## RuCoNi2 in Cc
PBE results
volume per atom: 12 A^3/atom

## Fe₇Pt₈Ni intermetallic in Cmmm, (001)-plane biaxial strain: -3%
PBEsol results
volume per atom: 13 A^3/atom

## W4MoC5 in Cm, -2% uniaxial strain along [010]
r²SCAN results
volume per atom: 10 A^3/atom

## AuCuSn₈ intermetallic in C222
PBE results
volume per atom: 25 A^3/atom

## C3 Si1 in Imm2
PET-MAD-S 1.6 (machine-learned potential) results
volume per atom: 8 A^3/atom

## NiAs-type CrTe
SevenNet-0 (machine-learned potential) results
volume per atom: 23 A^3/atom
experimental value: volume = 21.31 Å³/atom (diffraction)

## In3GaTe2Se2 in Cm, -0.5% uniaxial strain along [100]
PBE+D3(BJ) results
volume per atom: 31 A^3/atom

## Ge1 O12 Si4 Sn1 in C2, (001)-plane biaxial strain: -0.8%
PBEsol results
volume per atom: 13 A^3/atom

## Y2ScInN4 in R3m
PET-OMAD-S (machine-learned potential) results
volume per atom: 13 A^3/atom

## TaMoN₂ (tantalum molybdenum nitride) in P6₃/mmc, (101̄0)-plane biaxial strain: +0.75%
MACE-MPA-0 (machine-learned potential) results
volume per atom: 11 A^3/atom

## AgInAu₂Sn intermetallic in P3m1, (101̄0)-plane biaxial strain: +2.4%
PET-OMat-S (machine-learned potential) results
volume per atom: 23 A^3/atom

## PbCd5S3Se3 in Cm
PBEsol results
volume per atom: 28 A^3/atom

## Ba₂SrTi₃O₉ (barium strontium titanium oxide) in P4/mmm, uniaxially strained by -1.5% along [100]
r²SCAN results
volume per atom: 12 A^3/atom

## GaAl3N4 in P3m1
PET-OMat-S (machine-learned potential) results
volume per atom: 11 A^3/atom

## GaS (gallium sulfide) in R3m, uniaxially strained by +3.6% along [0001]
PET-OMAD-S+D3(BJ) (machine-learned potential) results
volume per atom: 21 A^3/atom
experimental value: unstrained GaS (P63/mmc): volume = 21.57 Å³/atom (diffraction)

## ordered AlP₀.₇₅As₀.₂₅ in Cm, uniaxially strained by -1.2% along [010]
MACE-MPA-0 (machine-learned potential) results
volume per atom: 21 A^3/atom

## ordered YSc₀.₅Ga₀.₅N₂ in R3m
PBEsol results
volume per atom: 12 A^3/atom

## ordered MgGe₀.₅Si₀.₅O₃ in R3, (0001)-plane biaxial strain: -2.4%
PBEsol results
volume per atom: 9 A^3/atom

## Ge2 Mo1 Nb1 Si2 in F222, uniaxially strained by -1.5% along [100]
r²SCAN results
volume per atom: 15 A^3/atom

## InAl₂Sb₃ (indium aluminum antimonide) in P3m1
PBEsol results
volume per atom: 31 A^3/atom

## Ca1 O6 Sn1 Sr1 Ti1 in Pmm2
MACE-MPA-0 (machine-learned potential) results
volume per atom: 13 A^3/atom

## WMo₂VS₈ (tungsten molybdenum vanadium sulfide) in Pmm2
GFN1-xTB (tight binding) results
volume per atom: 17 A^3/atom

## CsInO2 in P63/mmc, at 16 GPa
PBEsol results
volume per atom: 15 A^3/atom

## C40 CrSi₂
MACE-MPA-0 (machine-learned potential) results
volume per atom: 12 A^3/atom
experimental value: volume = 12.02 Å³/atom (diffraction)

## ordered In₀.₅Ga₀.₅P in P4̄m2
MS2 results
volume per atom: 23 A^3/atom

## Pd3P2S8 in P-3m1, -1.5% uniaxial strain along [1-100]
rev-vdW-DF2 results
volume per atom: 23 A^3/atom
experimental value: unstrained Pd3P2S8 (P-3m1): volume = 22.54 Å³/atom (diffraction)

## ordered Ta₀.₅Nb₀.₅P in P6̄m2
PBEsol results
volume per atom: 16 A^3/atom

## Be₃La₂P₄ (beryllium lanthanum phosphide) in P6̄m2, (0001)-plane biaxial strain: -0.75%
AM05 results
volume per atom: 21 A^3/atom

## Al3 As2 Sb1 in P3m1, (0001)-plane biaxial strain: +1%
r²SCAN+D3(BJ) results
volume per atom: 25 A^3/atom

## Cu1 O8 Sb1 Te2 in Pm
PBEsol results
volume per atom: 16 A^3/atom

## Ge3Sn in R3m
PBE results
volume per atom: 27 A^3/atom

## V2NbMoO8 in Cmmm, -2% biaxial strain in the (100) plane
PET-OMat-S (machine-learned potential) results
remark: doubtful: it relaxed to a cell whose proportions differ from the given one's by over 8%
volume per atom: 11 A^3/atom